Calculated properties

Compound & Space group & Theory & Optical birefringence from the HSE06 hybrid functional & Refractive index from the HSE06 hybrid functional & experimental value \\
\hline
GaGd$_{3}$O$_{6}$ & #36 & HSE06, on the structure from r2SCAN, of the electrons alone, at long wavelengths & 0.032 & 1.951 & - \\
K$_{2}$Pd$_{3}$S$_{4}$ & #70 & HSE06, on the structure from r2SCAN+rVV10, of the electrons alone, at long wavelengths & 0.399 & 2.434 & - \\
γ-Ca$_{3}$O$_{8}$P$_{2}$ & - & HSE06, on the structure from r2SCAN, of the electrons alone, at long wavelengths & 0.020 & 1.712 & refractive index 1.701 (at 589 nm, in the basal plane, immersion method); Ca3O8P2 (α, P21/c): size of the birefringence 0.003 \\
Al$_{5}$As$_{3}$Se$_{3}$ & #25 & HSE06, on the structure from r2SCAN+rVV10, of the electrons alone, at long wavelengths & 0.021 & 2.568 & - \\
OSn & #63 & HSE06, on the structure from r2SCAN+rVV10, of the electrons alone, at long wavelengths & 0.399 & 2.607 & OSn (P4/nmm): refractive index 2.78 (at 589 nm) \\
BF$_{2}$KO$_{3}$Zn$_{2}$ & #155 & HSE06, on the structure from r2SCAN, of the electrons alone, at long wavelengths & 0.068 & 1.569 & - \\
O$_{7}$Rb$_{2}$W$_{2}$ & #14 & HSE06, on the structure from r2SCAN, of the electrons alone, at long wavelengths & 0.209 & 1.887 & - \\
ordered Ga$_{0.75}$Al$_{0.25}$Sb & #215 & HSE06, on the structure from r2SCAN+rVV10, of the electrons alone, at long wavelengths & 0.000 & 3.557 & - \\
Zn2TeS & I-42d & HSE06, on the structure from r2SCAN+rVV10, of the electrons alone, at long wavelengths & 0.016 & 2.525 & - \\
Ba$_{3}$F$_{12}$Sc$_{2}$ & #71 & HSE06, on the structure from r2SCAN, of the electrons alone, at long wavelengths & 0.030 & 1.476 & - \\
NdGaO3 & P63cm & HSE06, on the structure from r2SCAN, of the electrons alone, at long wavelengths & 0.007 & 1.958 & - \\
BeCd$_{3}$S$_{4}$ & #31 & HSE06, on the structure from r2SCAN, of the electrons alone, at long wavelengths & 0.028 & 2.268 & - \\
SSi & #62 & HSE06, on the structure from r2SCAN+D4, of the electrons alone, at long wavelengths & 0.667 & 3.566 & - \\
CrCsFO$_{3}$ & #9 & HSE06, on the structure from r2SCAN, of the electrons alone, at long wavelengths & 0.069 & 1.576 & - \\
BaPd2S4 & P21/m & HSE06, on the structure from r2SCAN+rVV10, of the electrons alone, at long wavelengths & 0.300 & 2.798 & - \\
Hf$_{5}$Na$_{4}$O$_{12}$ & #164 & HSE06, on the structure from r2SCAN, of the electrons alone, at long wavelengths & 0.016 & 1.825 & - \\
GeTe & #62 & HSE06, on the structure from r2SCAN+rVV10, of the electrons alone, at long wavelengths & 0.973 & 4.105 & GeTe (R3m): refractive index 6 \\
CaTi2O5 & Pmmn & HSE06, on the structure from r2SCAN+rVV10, of the electrons alone, at long wavelengths & 0.043 & 1.944 & - \\
CuNaS$_{3}$Zr & #63 & HSE06, on the structure from r2SCAN, of the electrons alone, at long wavelengths & 0.674 & 2.620 & - \\
LiScO2 & I41/amd & HSE06, on the structure from r2SCAN, of the electrons alone, at long wavelengths & 0.005 & 1.924 & - \\
SnTe & #62 & HSE06, on the structure from r2SCAN+rVV10, of the electrons alone, at long wavelengths & 0.667 & 4.393 & SnTe (Fm-3m): refractive index 6.5 \\
ZnSn3Nb2O9 & Cm & HSE06, on the structure from r2SCAN, of the electrons alone, at long wavelengths & 0.099 & 2.273 & - \\
InScSe$_{3}$ & #36 & HSE06, on the structure from r2SCAN+rVV10, of the electrons alone, at long wavelengths & 0.520 & 2.744 & - \\
CuGd$_{3}$O$_{6}$ & #2 & HSE06, on the structure from r2SCAN, of the electrons alone, at long wavelengths & 0.371 & 2.171 & - \\
orthorhombic GeS & #62 & HSE06, on the structure from r2SCAN+D4, of the electrons alone, at long wavelengths & 0.125 & 3.145 & refractive index 3.267 (at 589 nm) \\
Gd$_{2}$O$_{5}$Zr & #63 & HSE06, on the structure from r2SCAN, of the electrons alone, at long wavelengths & 0.046 & 1.882 & - \\
GeO$_{8}$Ti$_{3}$ & #65 & HSE06, on the structure from r2SCAN+rVV10, of the electrons alone, at long wavelengths & 0.190 & 2.345 & - \\
As$_{2}$K$_{2}$Si & #72 & HSE06, on the structure from r2SCAN+rVV10, of the electrons alone, at long wavelengths & 0.553 & 2.342 & - \\
NaSbTe$_{2}$ & #166 & HSE06, on the structure from r2SCAN+rVV10, of the electrons alone, at long wavelengths & 1.353 & 3.748 & - \\
AlCdSSb & #160 & HSE06, on the structure from r2SCAN+rVV10, of the electrons alone, at long wavelengths & 0.057 & 2.703 & - \\
CdGa$_{2}$Se$_{4}$ & #87 & HSE06, on the structure from r2SCAN+rVV10, of the electrons alone, at long wavelengths & 0.089 & 2.548 & - \\
BLiSe$_{2}$ & #122 & HSE06, on the structure from r2SCAN+rVV10, of the electrons alone, at long wavelengths & 0.006 & 2.385 & - \\